First-principles data

* Zr5VC6 in C2/m: LAK theoretical band gap 0.0 eV
* intermetallic Pd₃Ni₂AgIn₂ in #160: BEEF-vdW theoretical band gap 0.0 eV
* titanium palladium nickel boride (Ti₂Pd₄Ni₂B) in #139: HSE06 theoretical band gap 0.0 eV
* intermetallic MgScPt₂Ga₂ in #164: r2SCAN theoretical band gap 0.0 eV
* beta-MoMgO₄, -0.75% biaxial strain parallel to (001): PBEsol theoretical band gap 3.7 eV; vs experiment: unstrained MoMgO4 (C2/m): band gap 4.97 eV (single crystal, optical absorption edge)
* Mg2Hg2SSe3 in P3m1, on the lattice of Mg2Cd2SSe3: HSE06 theoretical band gap 1.0 eV
* cesium gold zinc selenide (CsAuZnSe₂) in #67: vdW-DF3-opt1 theoretical band gap 1.6 eV
* intermetallic FePd₆Pt in #123: LDA theoretical band gap 0.0 eV
* Ta6W5Co in Immm: HSE06 theoretical band gap 0.0 eV
* Ti₆C₅Se in #12: r2SCAN theoretical band gap 0.0 eV
* InSiTe₃ in #12: GW (G0W0 from r2SCAN) theoretical band gap 1.2 eV
* strontium hafnium oxide (SrHfO₃) in #186, under 15 GPa pressure: LDA theoretical band gap 2.4 eV; vs experiment: SrHfO3 (cubic perovskite, Pm-3m) at ambient pressure: band gap 6.1 eV